Simulation summary

1. Ni3Pt4Cu (P4/mmm): HSE06 (remark: doubtful) enthalpy of formation -0.32 eV per atom
2. Ta6MoW4Co (Imm2): HSE06 enthalpy of formation -0.06 eV per atom
3. NiSn2P3 (Cm): r2SCAN enthalpy of formation -0.13 eV per atom
4. FeCoRuGe (P3m1), ordered, space group P3m1, 33% unlike pairs: N12 (remark: doubtful: it includes the strain energy of another functional's geometry) enthalpy of formation -0.25 eV per atom
5. K2AuLiTe2 (C2/m): PBEsol+D3(BJ) enthalpy of formation -0.69 eV per atom
6. Li2MoS4 (I-42m): rev-vdW-DF2 enthalpy of formation -0.91 eV per atom
7. LiCu2SbSe4 (I-42m): LDA (remark: doubtful: it includes the strain energy of another functional's geometry) enthalpy of formation -0.33 eV per atom
8. MgPt8 (I4/mmm): SCAN+rVV10 (remark: doubtful: it includes the strain energy of another functional's geometry) enthalpy of formation -0.32 eV per atom
9. Ti6InGaN2 (P4/mmm): WC (remark: doubtful: it includes the strain energy of another functional's geometry) enthalpy of formation -1.14 eV per atom
10. Zr5Al3 (I4/mcm): GAM enthalpy of formation -0.39 eV per atom [expt.: formation enthalpy -384 kJ/mol (Knudsen effusion)]
11. YGa12 (Fm-3m): LDA (remark: doubtful: it includes the strain energy of another functional's geometry) enthalpy of formation 0.07 eV per atom
12. Sn2STe (Amm2): rev-vdW-DF2 enthalpy of formation -0.37 eV per atom